First-principles data

## MgSiO3 (R3c), -1.2% biaxial strain in the (0001) plane
RPBE results
mean electron effective mass: 0.45 m_e

## BiSbSe3, freestanding sheet, ε_biax = -1.2% in plane
PBE results
mean electron effective mass: 0.12 m_e

## wurtzite InP, +3% strain applied along the [0001] axis
revPBE results
remark: doubtful: the gap is so narrow that the bands may be inverted
mean electron effective mass: 0.03 m_e
experiment: InP (P63mc): electron mass = 0.078 m_e (nanostructure, along c, magneto-photoluminescence up to 29 T)

## ordered PbHf0.5Ti0.5O3 (P4/mmm)
PBE results
remark: doubtful
mean electron effective mass: 0.75 m_e

## ScPb2TaO6 (Pmm2), -1% uniaxial strain along [001]
PBE results
mean electron effective mass: 0.34 m_e

## PbAlS2F (P4/mmm)
revPBE results
mean electron effective mass: 0.14 m_e

## W3MoS5Se3 (Pm)
rev-vdW-DF2 results
remark: doubtful
mean electron effective mass: 0.79 m_e

## tetragonal ZrO2, under uniaxial strain of +3% in the [110] direction, other dimensions fixed
LDA results
mean electron effective mass: 0.73 m_e

## ordered PbS0.6Te0.4 (R-3m), +1.6% biaxial strain parallel to (0001), zero out-of-plane strain
PBEsol results
remark: doubtful
mean electron effective mass: 0.12 m_e

## Sr2CrMoO8 (I-4m2)
PBE results
remark: doubtful
mean electron effective mass: 2.04 m_e

## ordered YIn1.5Al0.5N3 (Cm), at the lattice parameters of Y2Sc3AlN6
revTPSS results
mean electron effective mass: 0.10 m_e

## PbZn3Se2Te2 (Pm)
LDA results
mean electron effective mass: 0.44 m_e

## ordered Mg0.75Cd0.125Zn0.125Se (C2/m)
LDA results
mean electron effective mass: 0.22 m_e

## cotunnite HfO2 (Pnma)
PBE results
mean electron effective mass: 0.97 m_e

## GeSi2O6 (C2), -3% strain applied along the [100] axis
PBE results
mean electron effective mass: 0.54 m_e

## Ba3Zr2TiO9 (P4/mmm)
r2SCAN results
mean electron effective mass: 0.77 m_e